Computed values

We ran GGA-PBE on C15 YNi₂ and found that its calculated density is 7.387 g cm⁻³, its mean nearest-neighbour distance is 2.687 Å, its a is 7.186 Å and its mean nearest-neighbour (NN) distance of yttrium for a coordination number of 16 is 3.012 Å. Measurements on it find a = 7.12 Å (diffraction).

When Al6PSb4As (space group Pm) is calculated with r2SCAN meta-GGA, the calculated density is 3.910 g cm⁻³, the mean nearest-neighbour distance is 2.530 Å, the a is 7.323 Å, the unit-cell edge length b is 4.228 Å, the unit-cell parameter c is 10.35 Å and the β (conventional cell) is 90.01 deg.

When Hf₃TiO₈ (space group I4̄2m, #121) is calculated with GGA-PBE, the calculated density is 8.906 g cm⁻³, the mean nearest-neighbour distance is 1.981 Å, the a is 5.034 Å, the unit-cell parameter c is 10.46 Å, the mean nearest-neighbour (NN) distance of hafnium for a coordination number of 4 is 2.091 Å and the mean nearest-neighbour (NN) distance of titanium for a coordination number of 4 is 1.863 Å.

We ran GGA-PBE on KNaAu₄ (space group P6₃mc, #186) and found that its calculated density is 10.54 g cm⁻³, its mean nearest-neighbour distance is 3.002 Å, its a is 5.684 Å, its unit-cell parameter c is 9.570 Å, its mean nearest-neighbour (NN) distance of potassium for a coordination number of 16 is 3.404 Å and its mean nearest-neighbour (NN) distance of sodium for a coordination number of 16 is 3.403 Å.